Simulation summary

compound  symmetry  system  method  remark  theoretical energy band gap [eV]  measured
Pb₅SSe₄  R3m  in the unit cell of Hg₅SSe₄  DFT (r2SCAN)  -  0.28  -
Pb₃SnSeTe₃  P4/mmm  under biaxial strain of +3% in the (001) plane, other dimensions fixed  HISS+SOC  -  0.31  -
TaV₂W₃C₃  P3m1  -  hybrid DFT (HSE06)  -  0.00  -
In₂Al₃As₅  I4̄m2  3 GPa  hybrid DFT (HSE06)  -  1.94  -
LaScCu₂O₂Te₂  P4mm  -  BLYP+U  -  0.31  -
LaInO  P4/nmm  -  r²SCAN+rVV10  -  0.00  -
In₄GaBP₆  C222  -  DFT (r2SCAN)  -  0.93  -
MgZnO₂  C2/m  ε = -3% along [010], all other strain components zero  HSEsol  -  4.06  Mg0.5Zn0.5O (alloy): band gap 4.5 eV (film, metastable solid solution)
GaAlBN₃  Imm2  -  HSEsol  -  4.11  -
NiCN₂  P6̄m2  -  BEEF-vdW  -  0.27  -
Sc₄S₃O₄  Amm2  -  hybrid DFT (HSE06)  -  2.58  -
Sc₄Se₃O₄  Amm2  -  PBEsol0  doubtful: the k-mesh, or the interpolation on it, may be too coarse  2.15  -
MgGaAlSeSTe₂  P1  -  HISS  -  3.00  -
LiYS₂  I4₁/amd  -  DFT (LDA)  -  1.68  -
Rb₂SnCl₆  R3̄  -  BLYP  -  2.43  Rb2SnCl6 (Fm-3m): optical gap 4.42 eV (powder, diffuse reflectance)
ZrCoBi  F4̄3m  ε = +2% along [110], all other strain components zero  HLE17  -  0.77  -
Mo₃Pt  P2/m  -  BEEF-vdW  -  0.00  Mo3Pt (phase not stated): band gap 0 eV (a metal, no gap)
IrCu₂Al₄  Cmmm  -  sX-LDA  -  0.00  -
In2C3N6  C2/m  +3% uniaxial strain along [100], other dimensions held  r²SCAN+D4  -  1.18  -
BaBiSe₃  C2/m  -  hybrid DFT (HSE06)  -  1.44  BaBiSe3 (orthorhombic BaBiSe3 type, P212121): band gap 0.9 eV (powder, 300 K, diffuse reflectance)
GeO2  P21/c  on the lattice of TiO2  DFT-PBEsol  -  1.19  unstrained GeO2 (rutile, P42/mnm): band gap 4.6 eV
HfPdAgAl  F4̄3m  5 GPa  hybrid DFT (HSE06)  -  0.00  -
TaWSSe₃  P3m1  -  HSE12s  -  0.00  -
InGa₂P₃  I4̄m2  under biaxial strain of -1.5% in the (001) plane  hybrid DFT (HSE06)  -  2.14  -